Simulation summary

formula & space group & system & method & remark & result & measured \\
\hline
Nb2MoO8 & P1 & Sn substituting for Nb (site 2 of 2), 1 in 6 & PBEsol & - & lattice parameter a 3.870 Å; b-axis length 3.896 Å; unit-cell parameter c 10.39 Å; mean distance between the dopant and its 6 nearest neighbours 2.051 Å; atomic volume change ΔΩ/Ω$_0$ 0.350 % & - \\
IrFeRuSi & F$\bar{4}$3m, No. 216 & - & PBEsol & - & average volume per atom 12.7 Å³/atom & - \\
Ni$_4$LaSi & Cmmm, No. 65 & - & r²SCAN+SOC & - & average DOS within approximately ±0.4 eV of the Fermi level 0.588 states/eV per atom & - \\
orthorhombic lanthanum vanadite & - & - & PBEsol & not the ground state & average DOS within approximately ±0.4 eV of the Fermi level 0.499 states/eV per atom; spin polarisation of the electronic states near the Fermi level 83.77 %; highest spin magnetic moment among all atomic sites 1.493 Bohr magnetons & ordered moment 1.3 μB (for V, roughly, by neutron scattering) \\
Sc2MnNi2 & C2/m & Pt substituting for Ni, 1 in 12 & PBEsol & - & substitution energy -1.23 eV & - \\
CaRuO4 & I41/amd & - & r2SCAN & - & highest spin magnetic moment among all atomic sites 0.891 Bohr magnetons & - \\
Mg2YPt9 & P4/mmm & - & TM & - & average DOS within approximately ±0.4 eV of the Fermi level 0.761 states/eV per atom & - \\
PdPtZr$_6$ & I4/mmm, No. 139 & (100)-oriented surface, slab thickness = 9.3 Å & r2SCAN & - & work function 3.80 eV & - \\